{"compound": "Sr₆Nb₇O₂₁ (404̄1)", "space_group": "R3̄, #148", "method": "r²SCAN", "γ_surf [J/m2]": 1.36}
{"compound": "WCl4", "space_group": "C2/m", "system": "element: Cl, site: Cl2", "method": "BSE on r2SCAN", "BSE depth of the lowest-energy Cl K-edge XAS peak below the CBM [eV]": -0.5, "Cl K-edge XLD [Mb]": 0.42}
{"compound": "YBiSe₃", "space_group": "R3m, #160", "method": "HSE", "calculated band gap [eV]": 1.57}
{"compound": "β-Si3N4", "space_group": "P63/m", "measured": "thermal conductivity = 20 W/(m K) (ceramic, 300 to 1260 K, hot-pressed, mean over range)", "method": "Boltzmann equation in the hybrid HSE06", "coherence fraction κC/κL at 300 K (HSE06, BTE) [%]": 0.10, "ratio of maximum to minimum directional lattice thermal conductivity at 300 K from the Boltzmann transport equation with HSE06": 2.36, "lowest directional lattice thermal conductivity at 300 K from the Boltzmann transport equation with HSE06 [W/m·K]": 137.84, "mean ratio of phonon linewidth to phonon frequency at 300 K from the Boltzmann equation with HSE06 force constants [%]": 0.17, "average lattice thermal conductivity at 300 K (HSE06) [W/m·K]": 200.27}
{"compound": "InGeS₃", "space_group": "P3̄1m, #162", "method": "ensemble Monte Carlo (on r2SCAN's valleys corrected by HSE06)", "electron drift velocity reduction from E_peak to 2E_peak [%]": 33, "electron vd,max [10⁷ cm/s]": 1.449, "field E at which electron vd reaches 90% of v_max [kV/cm]": 47, "longitudinal electron mobility (∥ E, Monte Carlo) [cm² V⁻¹ s⁻¹]": 350, "electron peak-velocity field [kV/cm]": 62, "average carrier energy for electrons under a 100 kV/cm applied field [eV]": 0.505}
{"compound": "SnTa₂Se₄", "space_group": "Imm2, #44", "method": "r²SCAN", "volume [Å³ per atom]": 23.9}
{"compound": "YB₆", "space_group": "Pm3̄m, #221", "measured": "plasma energy = 5.2 eV (by optical spectroscopy, on a single crystal)", "method": "r2SCAN, from the Fermi surface", "mean intraband plasma frequency [eV]": 5.90}
{"compound": "CrSeBr", "space_group": "Pmmn", "method": "r2SCAN+rVV10", "bulk modulus [GPa]": 31}
{"compound": "Hf2VIr3", "space_group": "R-3m", "system": "(11-23) surface", "method": "r²SCAN", "vacuum work function [eV]": 4.35}
{"compound": "Ag₂HgGeSe₄", "space_group": "I4̄, #82", "method": "HSE", "calculated minimum direct band gap [eV]": 0.79}
{"compound": "AlMoO₃", "space_group": "C2/c, #15", "method": "r2SCAN+U", "ρ [g/cm^3]": 4.59, "ΔE vs. competing phases [meV/atom]": 82}
{"compound": "K₂HfTe₃ (010)", "space_group": "C2/m, #12", "method": "r²SCAN", "γ_surf [J/m2]": 0.29}
{"compound": "MnRu", "space_group": "Pm3̄m, #221", "method": "r²SCAN", "volume [Å³ per atom]": 13.4}
{"compound": "Ti₃PN", "space_group": "Cmcm, #63", "method": "r²SCAN", "volume [Å³ per atom]": 12.6}
{"compound": "NaCa3IrO6", "space_group": "R-3c", "method": "r²SCAN", "E_form [eV per atom]": -2.36}
{"compound": "Ca₂SnGeN₄", "space_group": "I4̄2m, #121", "method": "r²SCAN", "E_form [eV per atom]": -0.49}
{"compound": "Mn₃Pd₅", "space_group": "Cmmm, #65", "method": "r2SCAN+DMFT at 600 K with a fixed double counting, paramagnetic, from the conductivity under 0.5 eV", "effective plasma frequency ωp from the DMFT optical spectral weight below 0.5 eV [eV]": 4.19}
{"compound": "Gd₂W₂O₉", "space_group": "P2₁/c, #14", "method": "r²SCAN", "remark": "the magnetic order is undecided", "maximum magnetic moment on an individual atom [Bohr magnetons]": 6.87, "spontaneous magnetization [T]": 0.00, "energy gain of the FM state over the most stable alternative spin configuration [meV per magnetic atom]": -1}
{"compound": "Tc₂Al (110)", "space_group": "I4/mmm, #139", "method": "GGA-PBEsol", "γ_surf [J/m2]": 2.71}
{"compound": "RbIrS₂", "space_group": "R3̄m, #166", "method": "G0W0 with spin-orbit coupling", "calculated band gap [eV]": 2.20}
{"compound": "LiYMgMoO₆", "space_group": "P2₁, #4", "method": "HSE", "calculated minimum direct band gap [eV]": 4.16}
{"compound": "TbFeB (101)", "space_group": "Pnma, #62", "method": "r²SCAN", "vacuum work function [eV]": 2.65}
{"compound": "AgAlTe2", "space_group": "I-42d", "method": "strained cells' levels (r2SCAN, without spin-orbit coupling)", "deformation potential Ξ of the conduction band [eV]": 6.3}
{"compound": "NiRh₆Ga₅", "space_group": "Immm, #71", "method": "Meep, on r2SCAN", "dense L/S contrast of the mask [%]": 99.1, "reticle-induced offset in best focus between two pitches [nm]": 7.0}
{"compound": "Ta₅Ge₂As", "space_group": "I4/mcm, #140", "method": "r2SCAN+rVV10", "volume [Å³ per atom]": 16.3}
{"compound": "Zn₂Sn₃O₈", "space_group": "C2/m, #12", "method": "Boltzmann equation in r2SCAN", "wave-like tunneling fraction of the lattice thermal conductivity at 300 K from the Boltzmann transport equation with r2SCAN [%]": 1.33, "max-to-min anisotropy ratio of the phonon thermal conductivity at 300 K from r²SCAN BTE calculations": 2.34, "r2SCAN BTE phonon thermal conductivity κph in the direction of poorest heat conduction at 300 K [W/m·K]": 10.28, "average phonon broadening relative to mode frequency at 300 K from the BTE with the r2SCAN functional [%]": 1.22, "r²SCAN-calculated mean κph at 300 K [W/m·K]": 18.6}
{"compound": "Ni₈Ru", "space_group": "I4/mmm, #139", "method": "DFT-LDA", "volume [Å³ per atom]": 10.4}
{"compound": "Sc₃NiAl₃Ge₂", "space_group": "P6̄2m, #189", "method": "r²SCAN", "net spin moment [μB per atom]": 0.00}
{"compound": "CsGdSe₄", "space_group": "P4/nbm, #125", "method": "r2SCAN+rVV10", "net spin moment [μB per atom]": 0.00}
{"compound": "AgCu₂PS₄", "space_group": "Pmn2₁, #31", "method": "r2SCAN+rVV10", "bulk modulus [GPa]": 82}
{"compound": "Sc₅Se₇", "space_group": "C2/m, #12", "method": "anisotropic Eliashberg theory in r2SCAN", "anisotropic Eliashberg Tc (r2SCAN) [K]": 0.0}
{"compound": "ordered GaAs₀.₈₇₅P₀.₁₂₅", "space_group": "F4̄3m, #216", "method": "AMSET without the carriers' screening of phonons (r2SCAN's bands fitted to HSE06's, with spin-orbit coupling)", "Seebeck coefficient calculated with AMSET at 600 K and an electron concentration of 10¹⁹ cm⁻³ [uV/K]": -113, "Fröhlich scattering rate for electrons in the pristine material at 600 K [per ps]": 11.5, "POP share of the total electron scattering rate at 600 K (pure crystal) [%]": 91, "AMSET n-type conductivity at 600 K for n = 10¹⁹ cm⁻³ [S/cm]": 899}